First-principles data

Within r2SCAN meta-GGA, Zn2EuCaGe2 [P-3m1] is found to have a volume of 22.2 Å³ per atom. Within r²SCAN+rVV10, ZnY2Te4 [Pnma] is found to have a volume of 33.4 Å³ per atom. SnUTe4 [Cmc21] was studied in r²SCAN+rVV10, where its volume equals 32.7 Å³ per atom. C3H10CaCl2N2O4 [P-1] was studied in r²SCAN+rVV10, where its volume equals 10.8 Å³ per atom. As measured, it has a volume of 11.55 Å³/atom (293 K, diffraction). FeYGe2O7 [C2/m] was studied in r²SCAN+U, where its volume equals 12.4 Å³ per atom. Experimentally, FeYGe2O7 (P21/m) has a volume of 12.26 Å³/atom (diffraction). C17H15CdNO6 [C2/c] was studied in r²SCAN+rVV10, where its volume equals 9.4 Å³ per atom. AgPd9Y2 [P4/mmm] was studied in r2SCAN meta-GGA, where its volume equals 16.6 Å³ per atom. Within r²SCAN+U, K2FeSO4F3 [Pbcn] is found to have a volume of 15.0 Å³ per atom. C14H24Cl12MnN8Nb6 [Fm-3m] was studied in r²SCAN+rVV10, where its volume equals 13.9 Å³ per atom. Within r2SCAN meta-GGA, Ir3Si7 [Im-3m] is found to have a volume of 14.8 Å³ per atom. NiCaRb2Br6 [Fm-3m] was studied in r²SCAN+U+rVV10, where its volume equals 31.0 Å³ per atom. Within r²SCAN+rVV10, Pa2NaK3Te6 [C2/m] is found to have a volume of 36.5 Å³ per atom. Within r2SCAN meta-GGA, CuNi2Sc3 [P4/mmm] is found to have a volume of 16.0 Å³ per atom. TlAgPbCl4 [P21/m] was studied in r²SCAN+rVV10, where its volume equals 27.1 Å³ per atom. Within r²SCAN+rVV10, alpha-tungsten hexachloride is found to have a volume of 25.1 Å³ per atom. When it is measured, the volume is 25.50 Å³/atom (diffraction). Within r2SCAN meta-GGA, CaAgRb2F6 [P4/mmm] is found to have a volume of 17.1 Å³ per atom.